Computed values

Q: What does DFT (r2SCAN) give for chalcostibite copper antimony disulphide?
A: The cell volume per atom is 21 Å³ per atom.
In experiments on CuSbS2 (Pnma), the volume is 20.69 Å³/atom (diffraction).

Task: estimate the hybrid DFT (HSE06) result for AgBaSF (space group P4/nmm).
Answer: cell volume per atom 21 Å³ per atom

Task: estimate the r²SCAN+D4 result for Pt2SeBr2 (space group I-4m2).
Answer: cell volume per atom 25 Å³ per atom

Q: What does DFT-PBE give for L12 Pt3Sn (space group Pm-3m)?
A: The cell volume per atom is 17 Å³ per atom.
Experiment gives Pt3Sn (Pm-3m) a volume of 16.00 Å³/atom (diffraction).

Q: What does r²SCAN+rVV10 give for RbBiCo2O5 (space group Cmc2_1)?
A: The cell volume per atom is 15 Å³ per atom.

Q: What does DFT-PBE give for RhH (rhodium monohydride) (space group Fm-3m) (nonmagnetic calculation)?
A: The cell volume per atom is 8 Å³ per atom.

Q: What does DFT (r2SCAN) give for TbNbO4 (space group C2/m)?
A: The cell volume per atom is 15 Å³ per atom.
When TbNbO4 (C2/c) is measured, the volume is 12.99 Å³/atom (296 K, diffraction).

Task: estimate the r²SCAN+rVV10 result for Cu3BeI5 (space group P1).
Answer: cell volume per atom 29 Å³ per atom

Q: What does DFT-PBE give for Mo2ZnN (space group Cmcm)?
A: The cell volume per atom is 13 Å³ per atom.

Task: estimate the hybrid DFT (HSE06) result for Ca2CoFeO6 (space group P-1).
Answer: cell volume per atom 11 Å³ per atom

Q: What does r²SCAN+rVV10 give for Sc3C2Cl (space group P63/mmc)?
A: The cell volume per atom is 15 Å³ per atom.

Q: What does DFT (r2SCAN) give for BaHgSiTe4 (space group I222)?
A: The cell volume per atom is 37 Å³ per atom.

Task: estimate the r²SCAN+rVV10 result for MnI2·2H2O (space group I-4m2).
Answer: cell volume per atom 17 Å³ per atom

Q: What does HSEsol give for In2Te3 (diindium tritelluride) (space group Imm2)?
A: The cell volume per atom is 35 Å³ per atom.
Experimentally, In2Te3 (F-43m) has a volume of 35.18 Å³/atom (diffraction).

Q: What does DFT-PBEsol give for YCoH4 (space group Cmcm)?
A: The cell volume per atom is 8 Å³ per atom.

Task: estimate the DFT (r2SCAN) result for Co2CuGe2 (space group Pmma).
Answer: cell volume per atom 13 Å³ per atom

Task: estimate the DFT (r2SCAN) result for Hf4Sb2H (space group I4mm).
Answer: cell volume per atom 19 Å³ per atom

Q: What does r²SCAN+rVV10 give for Ca3Pu2Pb3 (space group P6_3/mcm)?
A: The cell volume per atom is 31 Å³ per atom.

Task: estimate the DFT (r2SCAN) result for LiBaPO4 (space group P31c).
Answer: cell volume per atom 14 Å³ per atom

Task: estimate the DFT (r2SCAN) result for Ce2NiN3 (space group Immm).
Answer: cell volume per atom 13 Å³ per atom

Task: estimate the DFT (r2SCAN) result for NaCuTi2O6 (space group Cmmm).
Answer: cell volume per atom 11 Å³ per atom

Q: What does DFT (r2SCAN) give for Heusler Fe2TiSn?
A: The cell volume per atom is 14 Å³ per atom.
Experiment gives Fe2TiSn (Fm-3m) a volume of 13.96 Å³/atom (diffraction).

Task: estimate the DFT (r2SCAN) result for Bi2TeO6 (space group P2_1/c).
Answer: cell volume per atom 13 Å³ per atom

Q: What does DFT-PBE give for TlVCl3 (space group P6_3/mmc)?
A: The cell volume per atom is 26 Å³ per atom.